{"compound": "Ba2CrTaO6", "space_group": "Fm-3m", "method": "HSE06", "clamped-ion dielectric permittivity ε(∞)": 4.71, "refractive index (RI)": 2.17, "double refraction": 0.000, "reflectivity below the band gap": 0.136, "high-frequency polarizability α∞ [Å³ per formula unit]": 17.3}
{"compound": "BaFeF4", "space_group": "Cmc21", "method": "HSE06", "clamped-ion dielectric permittivity ε(∞)": 2.36, "refractive index (RI)": 1.54, "double refraction": 0.036, "reflectivity below the band gap": 0.045, "high-frequency polarizability α∞ [Å³ per formula unit]": 6.80}
{"compound": "GaCrF5", "space_group": "Immm", "method": "r²SCAN+U and HSE06", "remark": "has imaginary modes", "clamped-ion dielectric permittivity ε(∞)": 2.17, "refractive index (RI)": 1.47, "double refraction": 0.012, "reflectivity below the band gap": 0.037, "high-frequency polarizability α∞ [Å³ per formula unit]": 6.04, "largest ωLO among the polar modes [cm^-1]": 717}
{"compound": "Cu3VSeS3", "space_group": "R3m", "method": "HSE06", "clamped-ion dielectric permittivity ε(∞)": 6.18, "refractive index (RI)": 2.49, "double refraction": 0.028, "reflectivity below the band gap": 0.182, "high-frequency polarizability α∞ [Å³ per formula unit]": 24.2}
{"compound": "Ag2HgSI2", "space_group": "Cmc21", "method": "r²SCAN and r²SCAN+rVV10", "clamped-ion dielectric permittivity ε(∞)": 5.51, "lattice contribution to the static dielectric constant": 3.38, "refractive index (RI)": 2.35, "double refraction": 0.157, "reflectivity below the band gap": 0.162, "high-frequency polarizability α∞ [Å³ per formula unit]": 26.3}
{"compound": "PdGeSe3", "space_group": "C2/m", "method": "HSE06", "clamped-ion dielectric permittivity ε(∞)": 8.21, "refractive index (RI)": 2.87, "double refraction": 0.747, "reflectivity below the band gap": 0.233, "high-frequency polarizability α∞ [Å³ per formula unit]": 20.6}
{"compound": "C4H8Cl2GeO2", "space_group": "C2/c", "method": "HSE06", "clamped-ion dielectric permittivity ε(∞)": 2.85, "refractive index (RI)": 1.69, "double refraction": 0.041, "reflectivity below the band gap": 0.066, "high-frequency polarizability α∞ [Å³ per formula unit]": 17.0}
{"compound": "BiCuP2Se6", "space_group": "R-3", "method": "r²SCAN and r²SCAN+rVV10", "clamped-ion dielectric permittivity ε(∞)": 9.28, "lattice contribution to the static dielectric constant": 5.75, "refractive index (RI)": 3.05, "double refraction": 0.799, "reflectivity below the band gap": 0.256, "high-frequency polarizability α∞ [Å³ per formula unit]": 44.2}
{"compound": "HfZr2Ni4Sb4", "space_group": "I-42m", "method": "r²SCAN", "clamped-ion dielectric permittivity ε(∞)": 17.8, "lattice contribution to the static dielectric constant": 3.80, "refractive index (RI)": 4.22, "double refraction": 0.028, "reflectivity below the band gap": 0.381, "high-frequency polarizability α∞ [Å³ per formula unit]": 44.6}
{"compound": "AuV2O6", "space_group": "P-1", "method": "r²SCAN+U and HSE06", "clamped-ion dielectric permittivity ε(∞)": 5.79, "lattice contribution to the static dielectric constant": 6.39, "refractive index (RI)": 2.41, "double refraction": 0.650, "reflectivity below the band gap": 0.170, "high-frequency polarizability α∞ [Å³ per formula unit]": 18.0}
{"compound": "Ca2AlCrO5", "space_group": "Ima2", "method": "r²SCAN+U and HSE06", "clamped-ion dielectric permittivity ε(∞)": 3.56, "lattice contribution to the static dielectric constant": 8.60, "refractive index (RI)": 1.89, "double refraction": 0.084, "reflectivity below the band gap": 0.094, "high-frequency polarizability α∞ [Å³ per formula unit]": 11.6}
{"compound": "NbCl4", "space_group": "C2/m", "method": "r²SCAN and r²SCAN+rVV10", "clamped-ion dielectric permittivity ε(∞)": 4.30, "lattice contribution to the static dielectric constant": 2.89, "refractive index (RI)": 2.07, "double refraction": 0.526, "reflectivity below the band gap": 0.122, "high-frequency polarizability α∞ [Å³ per formula unit]": 15.2}
{"compound": "Cu2InO4", "space_group": "I41/a", "method": "r²SCAN and PBEsol+U", "clamped-ion dielectric permittivity ε(∞)": 11.0, "lattice contribution to the static dielectric constant": 6.36, "refractive index (RI)": 3.32, "double refraction": 0.766, "reflectivity below the band gap": 0.288, "high-frequency polarizability α∞ [Å³ per formula unit]": 13.3}
{"compound": "Sr3AgBiO6", "space_group": "R-3c", "method": "HSE06", "clamped-ion dielectric permittivity ε(∞)": 3.86, "refractive index (RI)": 1.97, "double refraction": 0.084, "reflectivity below the band gap": 0.106, "high-frequency polarizability α∞ [Å³ per formula unit]": 19.9}
{"compound": "AlSbO4", "space_group": "I41md", "method": "HSE06", "clamped-ion dielectric permittivity ε(∞)": 3.57, "refractive index (RI)": 1.89, "double refraction": 0.062, "reflectivity below the band gap": 0.095, "high-frequency polarizability α∞ [Å³ per formula unit]": 6.75}
{"compound": "SrCaCrNbO6", "space_group": "Pc", "method": "r²SCAN+U and HSE06", "clamped-ion dielectric permittivity ε(∞)": 4.67, "lattice contribution to the static dielectric constant": 18.4, "refractive index (RI)": 2.16, "double refraction": 0.008, "reflectivity below the band gap": 0.135, "high-frequency polarizability α∞ [Å³ per formula unit]": 15.6}
{"compound": "Na2CuAs", "space_group": "Cmcm", "method": "r²SCAN", "clamped-ion dielectric permittivity ε(∞)": 9.29, "lattice contribution to the static dielectric constant": 5.60, "refractive index (RI)": 3.05, "double refraction": 1.064, "reflectivity below the band gap": 0.256, "high-frequency polarizability α∞ [Å³ per formula unit]": 14.5}
{"compound": "Ba4SrTe5", "space_group": "I4/mmm", "method": "HSE06", "clamped-ion dielectric permittivity ε(∞)": 5.28, "refractive index (RI)": 2.30, "double refraction": 0.001, "reflectivity below the band gap": 0.155, "high-frequency polarizability α∞ [Å³ per formula unit]": 59.0}
{"compound": "cinnabar (HgS)", "method": "r²SCAN and r²SCAN+rVV10", "clamped-ion dielectric permittivity ε(∞)": 7.65, "lattice contribution to the static dielectric constant": 9.22, "refractive index (RI)": 2.77, "double refraction": 0.307, "reflectivity below the band gap": 0.220, "high-frequency polarizability α∞ [Å³ per formula unit]": 7.84, "experiment": "electronic permittivity = 7.9 (α, along c), refractive index = 2.854 (cinnabar, at 589 nm), size of the birefringence = 0.347 (cinnabar, at 589 nm, mean value, natural mineral)"}
{"compound": "double perovskite Ca2InOsO6", "method": "HSE06", "clamped-ion dielectric permittivity ε(∞)": 4.63, "refractive index (RI)": 2.15, "double refraction": 0.043, "reflectivity below the band gap": 0.133, "high-frequency polarizability α∞ [Å³ per formula unit]": 16.0}
{"compound": "HfS2", "space_group": "P63/mmc", "method": "r²SCAN and r²SCAN+rVV10", "remark": "has imaginary modes", "clamped-ion dielectric permittivity ε(∞)": 6.67, "lattice contribution to the static dielectric constant": 16.1, "refractive index (RI)": 2.58, "double refraction": 0.838, "reflectivity below the band gap": 0.195, "high-frequency polarizability α∞ [Å³ per formula unit]": 11.5, "experiment": "HfS2 (P-3m1): electronic permittivity = 6.2 (in the basal plane), refractive index = 2.49"}
{"compound": "LiUO3", "space_group": "R3c", "method": "HSE06", "clamped-ion dielectric permittivity ε(∞)": 4.33, "refractive index (RI)": 2.08, "double refraction": 0.067, "reflectivity below the band gap": 0.123, "high-frequency polarizability α∞ [Å³ per formula unit]": 8.04}
{"compound": "Y3TaO7", "space_group": "C2221", "method": "HSE06", "clamped-ion dielectric permittivity ε(∞)": 3.95, "refractive index (RI)": 1.99, "double refraction": 0.034, "reflectivity below the band gap": 0.109, "high-frequency polarizability α∞ [Å³ per formula unit]": 17.3}
{"compound": "Zn2Fe2OTe3", "space_group": "P-4m2", "method": "HSE06", "clamped-ion dielectric permittivity ε(∞)": 7.93, "refractive index (RI)": 2.82, "double refraction": 0.007, "reflectivity below the band gap": 0.227, "high-frequency polarizability α∞ [Å³ per formula unit]": 30.5}
{"compound": "BaZnAlF7", "space_group": "P21/c", "method": "r²SCAN", "clamped-ion dielectric permittivity ε(∞)": 2.28, "lattice contribution to the static dielectric constant": 6.20, "refractive index (RI)": 1.51, "double refraction": 0.020, "reflectivity below the band gap": 0.041, "high-frequency polarizability α∞ [Å³ per formula unit]": 9.02}
{"compound": "Hf3ZrS8", "space_group": "R-3m", "method": "HSE06", "clamped-ion dielectric permittivity ε(∞)": 6.76, "refractive index (RI)": 2.60, "double refraction": 0.755, "reflectivity below the band gap": 0.198, "high-frequency polarizability α∞ [Å³ per formula unit]": 43.4}
{"compound": "KSmS2", "space_group": "R-3m", "method": "r²SCAN and r²SCAN+rVV10", "clamped-ion dielectric permittivity ε(∞)": 4.57, "lattice contribution to the static dielectric constant": 7.12, "refractive index (RI)": 2.14, "double refraction": 0.279, "reflectivity below the band gap": 0.132, "high-frequency polarizability α∞ [Å³ per formula unit]": 13.8}
{"compound": "Y3AlO6", "space_group": "Cmc21", "method": "r²SCAN", "clamped-ion dielectric permittivity ε(∞)": 3.68, "lattice contribution to the static dielectric constant": 9.55, "refractive index (RI)": 1.92, "double refraction": 0.021, "reflectivity below the band gap": 0.099, "high-frequency polarizability α∞ [Å³ per formula unit]": 14.7}
{"compound": "CsCu2ICl2", "space_group": "P21/m", "method": "r²SCAN and r²SCAN+rVV10", "clamped-ion dielectric permittivity ε(∞)": 3.62, "lattice contribution to the static dielectric constant": 2.48, "refractive index (RI)": 1.90, "double refraction": 0.093, "reflectivity below the band gap": 0.097, "high-frequency polarizability α∞ [Å³ per formula unit]": 18.4}
{"compound": "VSb2O5", "space_group": "Pnma", "method": "r²SCAN+U and PBEsol+U", "clamped-ion dielectric permittivity ε(∞)": 4.95, "lattice contribution to the static dielectric constant": 6.18, "refractive index (RI)": 2.23, "double refraction": 0.138, "reflectivity below the band gap": 0.144, "high-frequency polarizability α∞ [Å³ per formula unit]": 16.4}
{"compound": "Cd2TeS", "space_group": "I-42d", "method": "HSE06", "clamped-ion dielectric permittivity ε(∞)": 6.21, "refractive index (RI)": 2.49, "double refraction": 0.016, "reflectivity below the band gap": 0.183, "high-frequency polarizability α∞ [Å³ per formula unit]": 17.8}
{"compound": "SnWO4", "space_group": "Pnna", "method": "HSE06", "clamped-ion dielectric permittivity ε(∞)": 5.90, "refractive index (RI)": 2.43, "double refraction": 0.225, "reflectivity below the band gap": 0.174, "high-frequency polarizability α∞ [Å³ per formula unit]": 12.2}